Simulation summary

With PBE+D3(BJ), we obtain for InGaSe2 (P-6m2) (on the lattice of InGaS2) an electron band mass of 0.45 mₑ.

With r2SCAN, we obtain for monoclinic Tl2AuCuO2 (C2/m) an electron band mass of 0.48 mₑ.

Experiment gives GaN (F-43m) an electron mass of 0.15 m_e (zincblende). Calculations on zinc-blende GaN (F-43m) with LDA yield an electron band mass of 0.15 mₑ.

With MS2, we obtain for W3MoO12 (I4mm) (remark: doubtful) an electron band mass of 0.24 mₑ.

Calculations on InGa2AlO6 (Cm) with PBEsol yield an electron band mass of 0.24 mₑ.

Calculations on MgZn3O4 (P3m1) (-3.6% biaxial strain in the (0001) plane, other dimensions held) with RPBE (remark: doubtful: the differences between the cells may be largely numerical noise or rounding) yield an electron band mass of 0.26 mₑ.

Calculations on Na2CdSe2O6 (R-3m) with revTPSS yield an electron band mass of 0.67 mₑ.

Calculations on Y3AlO6 (R3) with mBJ yield an electron band mass of 1.96 mₑ.

As measured, SrTiO3 (Pm-3m) has an electron mass of 1.8 mₑ (roughly, a density-of-states mass, at light doping, below 9 K, from the electronic specific heat, on Nb-doped single crystals). With r2SCAN, we obtain for cubic strontium titanate (+2.4% [110] uniaxial strain, lateral dimensions fixed) an electron band mass of 0.61 mₑ.

Calculations on WMoTe4 (P-6m2) with WC yield an electron band mass of 0.45 mₑ.

With r2SCAN, we obtain for Mg3Zn3Al4N8 (C2) (-3% uniaxial strain along [010]) an electron band mass of 0.25 mₑ.

With revPBE, we obtain for h-boron nitride an electron band mass of 0.52 mₑ.